DFT results

Compound	Symmetry	System	expt.	Functional	Remark	Result
MgGaZnTa	I-4m2, No. 119	-	-	PBEsol	-	elastic stiffness coefficient c13 96.78 GPa; elastic stiffness coefficient c33 153.9 GPa; elastic stiffness coefficient c44 63.97 GPa; direction-averaged Drude plasma frequency 4.303 eV; ωp (basal plane) 3.752 eV; bare c-axis plasma frequency ωp,c 5.233 eV
Na2ZnSiS4	I-4	-	-	mBEEF	-	me* 0.35 m_0
LiMgP	R-3m	-	LiMgP (F-43m): optical gap = 2.43 eV (taken as a direct gap, at an unstated temperature)	HSE06	-	calculated band gap Eg 2.20 eV
AlInO3	R3m, No. 160	at 3 gigapascals	-	HSE06	-	calculated band gap Eg 4.02 eV
InCuSSe	Cc, No. 9	-	-	LDA	-	mean atomic volume 22.1 Å3/atom
Zr2Nb	P6/mmm, No. 191	-	-	SevenNet-0 (machine-learned potential)	-	minimum optical phonon frequency ω_min at the Γ point (imaginary modes negative) -75.30 1/cm
Al3P2N	P-4m2, No. 115	-	-	TASK	-	me* 0.35 m_0
AlIn2Zr	I-4m2, No. 119	-	-	LDA	-	mean atomic volume 19.9 Å3/atom
Sn2Au2InAg	R3m, No. 160	-	-	HSE06	-	D(E) averaged from about 0.2 eV below to about 0.2 eV above EF 0.279 states/eV per atom
VAgBeO4	I-4, No. 82	-	-	r2SCAN	-	static dielectric constant κ 8.3
NbTlO4	P2/c, No. 13	-	-	vdW-DF2	without LO-TO splitting	ω_max(Γ) 704 1/cm
B4AsP3	P-43m, No. 215	-	-	PBEsol	-	compression modulus 162 GPa